Simulation summary

tetragonal BiNaO₂ [P4mm], at 7.5 GPa by GGA-PBE → calculated smallest direct gap 1.021 eV
cubic K₂O₆TaV [Fm-3m], fixed K₂TaNbO₆ cell by r²SCAN → calculated smallest direct gap 0.812 eV
tetragonal ClFRb₂ [P4/mmm] by GGA-PBE → calculated smallest direct gap 4.905 eV
monoclinic ordered GeS₀.₅Te₀.₅ [Cm], uniaxial [100] strain of +2.4% by HSE → calculated smallest direct gap 1.062 eV
Bi₂GeTe₄, nanosheet, in-plane εxx = εyy = +3% by HSE06@PBE → calculated smallest direct gap 1.466 eV
monoclinic MoSe₅Te₃W₃ [Pm], shear strain of +5.4% between the [010] and [001] directions by B3LYP (remark: doubtful: the step to a band edge, which was taken from another method's bands, may not hold here) → calculated smallest direct gap 1.569 eV
orthorhombic HfO₄Si [Cmmm] by AM05 → calculated smallest direct gap 1.830 eV
trigonal Cd₄SSeTe₂ [P3m1], biaxially strained by -0.75% in the (0001) plane by r²SCAN → calculated smallest direct gap 0.540 eV
trigonal Mo₂SSe₂Te [P3m1], shear strain of +4.5% between the [11-20] and [0001] directions by GW (G₀W₀@PBE) (remark: doubtful) → calculated smallest direct gap 1.359 eV
Ti2Si3C5 [P3m1], -1% uniaxial strain along [0001] by HSE → calculated smallest direct gap 2.151 eV
tetragonal Al₂LaO₆Y [P4/mmm], shear strain of +2.25% between the [110] and [001] directions by vdW-DF-cx → calculated smallest direct gap 3.206 eV
rhombohedral BiCl₁₂Cs₄Nb [R-3m] by HSE06@PBE → calculated smallest direct gap 1.929 eV
tetragonal BrFNa [I4/mmm], at 4.5 GPa by PBE0 → calculated smallest direct gap 2.950 eV
hexagonal bismuth telluride chloride [P6₃mc] by GW (G₀W₀@PBE) → calculated smallest direct gap 1.854 eV; vs lab value: band gap 0.7 eV (polar hexagonal layered, optical spectroscopy)
TlSe-type thallium indium sulfide, shear strain of +3% between the [001] and [100] directions by r²SCAN → calculated smallest direct gap 1.253 eV; vs lab value: unstrained TlInS2 (layered, C2/c): smallest direct gap 2.58 eV (10 K, absorption and reflection spectroscopy)
rhombohedral cadmium(II) chloride [R-3m], shear strain of +1.5% between the [1-100] and [0001] directions by HSE06@PBE → calculated smallest direct gap 4.985 eV; vs lab value: unstrained CdCl2 (R-3m): band gap 6.4 eV (single crystal, near-normal-incidence reflectance)